Computed values

AgAl4 (P-6m2, #187), (11-20)-plane biaxial strain: -1%; r2SCAN+D4; calculated bandgap 0.00 eV
B11 TiCu, +0.8% axial strain in the [100] direction; AM05; calculated bandgap 0.00 eV
Cs2SnGeI6 (P4/mmm); PBEsol0; calculated bandgap 1.02 eV [experiment: Cs2SnGeI6 (alloy, R3m): band gap = 1.5 eV (film, optical absorption)]
BiSbSe2I2 (P21/m); PBE+D3(BJ); calculated bandgap 1.25 eV
ordered In0.5Al0.5P0.5As0.5 (P3m1, #156), (0001)-plane biaxial strain: -0.8%; GW (G₀W₀@LDA); calculated bandgap 0.86 eV
InF3 (Pm-3m, #221), with the lattice vectors of ScF3; LDA (VWN); calculated bandgap 4.06 eV [experiment: unstrained InF3 (R-3c): band gap = 8.2 eV]
Hf3Nb3C4 (P3m1, #156), at 8 GPa; vdW-DF-cx; calculated bandgap 0.00 eV
rutile VO2 (P4_2/mnm, #136); hybrid DFT (HSE06); calculated bandgap 0.00 eV [experiment: VO2 (phase not stated): band gap = 0.6 eV (insulating phase)]